ThSi (space group Pnma) by PBE0 => energy of formation -0.8 eV/atom; vs experimental value: formation enthalpy = -0.6633 eV/atom (orthorhombic, 298 K)
Ga3SmK3B12S12I (space group P6_322, no. 182) by revTPSS => lattice constant a 13.022 Å, lattice constant c 9.247 Å; vs experimental value: a = 12.921, c = 9.318 Å (293 K, diffraction)
cotunnite-type SrH2 by AM05 => volume 15 Å³/atom; vs experimental value: volume = 14.93 Å³/atom (293 K, diffraction)
barite-type CrBaO4 by r²SCAN+rVV10 => bulk modulus 60 GPa; vs experimental value: bulk modulus = 53 GPa (high-pressure X-ray diffraction in methanol-ethanol)
BiMnO3 (space group C2/c) by LAK => spin moment of Mn 3.41 μB; vs experimental value: BiMnO3 (monoclinic perovskite, C2): ordered moment = 3.2 μB (for Mn, 20 K, neutron powder diffraction)
beryl (Al2Be3Si6O18) by r²SCANh => energy of formation -3.1 eV/atom; vs experimental value: formation enthalpy = -9007 kJ/mol (beryl, 298 K)
MoZnO4 (space group P-1, no. 2) by r²SCAN+rVV10 => computed least direct gap 3.95 eV; vs experimental value: optical gap = 3.96 eV (roughly, as the cut-off of a 2 mm thickness, at an unstated temperature, by optical transmission, on a single crystal)
FeNbSb half-Heusler by HSEsol => Debye temperature 429 K; vs experimental value: Debye temperature = 375 K (polycrystal, calorimetric, C/T vs T² fit below 11 K)